DFT results

We ran DFT-HSE06 on C4H4CaO6 in C2/c and found that its theoretical least direct gap is 6.37 eV and its theoretical band gap with spin-orbit coupling is 6.31 eV.
We ran DFT-HSE06 on Tm2CuB4O10 in P21/c (remark: 4f levels left out) and found that its theoretical band gap is 3.86 eV.
When C20H30N4O10 in P-1 is calculated with r2SCAN+rVV10, the electron mass (at 20° from the normal to the bc plane) is 8.5 m_e, the electron mass (at 9° from c) is 11 m_e and the electron mass (at 9° from the normal to the ac plane) is 26 m_e.
We ran r2SCAN+rVV10 on (NH4)2Mo4O13 in P-1 and found that its hole mass (at 10° from c) is 15 m_e, its hole mass (at 5° from [1−10]) is 26 m_e and its hole mass (at 25° from [111]) is 49 m_e.
When C15 GdRh2 is calculated with DFT-r2SCAN, the site moments (Gd) is 7.13 μB and the site moments (Rh) is -0.15 μB.
We ran DFT-r2SCAN on Ca2Ir4Ga3Sn in P-4m2 and found that its volume is 19.0 Å³/atom.
We ran DFT-r2SCAN on Y3Mg3CuAgAl in P-6 and found that its reflectance (450 nm) is 58 %, its reflectance (550 nm) is 68 %, its reflectance (633 nm) is 64 % and its reflectance (650 nm) is 64 %.
We ran r2SCAN+rVV10 on Hg(ClO4)2·6H2O in P-3m1 and found that its electron mass (in the ab plane) is 0.89 m_e and its electron mass (along c) is 0.88 m_e.
We ran r2SCAN+rVV10 on ordered Ba0.5Sr0.5Cu in P-6m2 and found that its electrons per atom (filled shells, Ba 5p) is 6.0, its band centre from the Fermi level (filled shells, Ba 5p) is -14.25 eV, its electrons per atom (filled shells, Cu 3d) is 9.9 and its band centre from the Fermi level (filled shells, Cu 3d) is -3.02 eV.
When Rb2CdThSe4 in P2/m is calculated with DFT-HSE06, the theoretical band gap is 2.34 eV.
When La5Sn3Se in P63/mcm is calculated with DFT-r2SCAN, the mean Bader basin volume (La) is 25.8 Å³, the mean Bader basin volume (Sn) is 44.2 Å³ and the mean Bader basin volume (Se) is 28.7 Å³.
When SrTa4S8 in C2/m is calculated with DFT-r2SCAN, the energy above hull is 88 meV/atom, the cohesive energy is 5.79 eV/atom, the density is 5.96 g/cm³ and the formation energy with spin-orbit coupling is -1.381 eV/atom.
When Rb2MnU2S6 in C2/m is calculated with r2SCAN+rVV10, the states at the Fermi level per eV per atom of its element (Mn 3d) is 0.009, the states at the Fermi level per eV per atom of its element (U 6d) is 0.059, the states at the Fermi level per eV per atom of its element (U 5f) is 0.89 and the states at the Fermi level per eV per atom of its element (S 3p) is 0.036.
We ran r2SCAN+rVV10 on Hg2In2PaI6 in C2/m and found that its largest spin moment within a sphere is 1.04 μB.
When Au2SbF8 in C2/m is calculated with r2SCAN+rVV10, the states at the Fermi level per eV per atom of its element (Au 5d) is 0.20, the states at the Fermi level per eV per atom of its element (Sb 5s) is 0.001, the states at the Fermi level per eV per atom of its element (Sb 5p) is 0.001 and the states at the Fermi level per eV per atom of its element (F 2p) is 0.019.
When ZnGeF6 in P-31c is calculated with DFT-r2SCAN, the mean Bader charge (Zn) is 1.58 e, the mean Bader charge (Ge) is 2.82 e and the mean Bader charge (F) is -0.73 e.
We ran DFT-r2SCAN on Sr7Au3 in P63mc and found that its theoretical band gap with spin-orbit coupling is 0.00 eV.
We ran r2SCAN+rVV10 on VSb in Pmma and found that its mean Bader basin volume (V) is 12.2 Å³ and its mean Bader basin volume (Sb) is 28.0 Å³.
When SmCo2P2 in I4/mmm is calculated with DFT-r2SCAN, the states at the Fermi level per eV per atom of its element (Sm 5d) is 0.36, the states at the Fermi level per eV per atom of its element (Co 3d) is 0.53 and the states at the Fermi level per eV per atom of its element (P 3p) is 0.18.
When monoclinic AlNbO4 in C2/m is calculated with DFT-HSE06, the theoretical band gap is 5.12 eV.
We ran r2SCAN+rVV10 on Cs2HgCl in Cmcm and found that its absorption of a small sphere in water (400 to 700 nm) is 12 μm²/μm³ and its absorption of a small sphere in water (700 to 1350 nm) is 24 μm²/μm³.
When NaNpGeO5 in C2/c is calculated with r2SCAN+U, the mean Bader charge (Na) is 0.91 e, the mean Bader charge (Np) is 2.79 e, the mean Bader charge (Ge) is 2.46 e and the mean Bader charge (O) is -1.23 e.
We ran DFT-HSE06 on PdCrO4 in C2/c and found that its theoretical least direct gap is 2.51 eV and its theoretical band gap with spin-orbit coupling is 2.41 eV.
We ran r2SCAN+U+rVV10 on K2LiCrCl6 in P-3m1 and found that its mean Bader basin volume (K) is 22.1 Å³, its mean Bader basin volume (Li) is 3.3 Å³, its mean Bader basin volume (Cr) is 8.9 Å³ and its mean Bader basin volume (Cl) is 29.9 Å³.
We ran r2SCAN+rVV10 on Rb4CaBr6 in R-3c and found that its field gradient Vzz (Ca) is -0.048 ×10²¹ V/m², its field gradient's asymmetry (Ca) is 0.00, its quadrupole coupling size (Ca) is 0.047 MHz, its highest NQR line (Ca) is 0.010 MHz, its field gradient Vzz (Br) is 4.14 ×10²¹ V/m² and its field gradient's asymmetry (Br) is 0.62.
When vacancy-ordered double perovskite Cs2SnCl6 in Fm-3m is calculated with r2SCAN+rVV10, the theoretical least direct gap is 3.06 eV and the theoretical band gap with spin-orbit coupling is 3.04 eV. Measurements on Cs2SnCl6 (Fm-3m) find an optical gap of 4.39 eV (powder, UV-vis absorption edge) and an optical gap of 4.4 eV (cubic vacancy-ordered perovskite, powder, optical absorption).
We ran r2SCAN+rVV10 on La6As3SeS2 in C2/m and found that its width of hyperbolic range is 0.00 eV and its mean interband ε2 from 800 to 2500 nm is 0.70.
When YSc2RhAl3Si2 in Amm2 is calculated with DFT-r2SCAN, the mean Bader charge (Y) is 1.56 e, the mean Bader charge (Sc) is 1.53 e, the mean Bader charge (Rh) is -3.68 e, the mean Bader charge (Al) is 1.35 e and the mean Bader charge (Si) is -2.49 e.
We ran DFT-r2SCAN on Ra2SrSc2O6 in I4/mmm and found that its field gradient Vzz (Ra) is -6.30 ×10²¹ V/m², its field gradient's asymmetry (Ra) is 0.00, its field gradient Vzz (Sr) is -2.85 ×10²¹ V/m², its field gradient's asymmetry (Sr) is 0.00, its quadrupole coupling size (Sr) is 21.0 MHz and its highest NQR line (Sr) is 3.51 MHz.
When CaAu2ZnGa2 in P-3m1 is calculated with DFT-r2SCAN, the resistivity times mean free path along worst axis is 33.7 ×10⁻¹⁶ Ω m².
We ran DFT-r2SCAN on YPdCu4 in F-43m and found that its volume is 14.4 Å³/atom.
We ran DFT-r2SCAN on Hf2V2GeSi in P4mm and found that its interband ε2 (3 eV) is 17 and its interband ε2 (5 eV) is 8.2.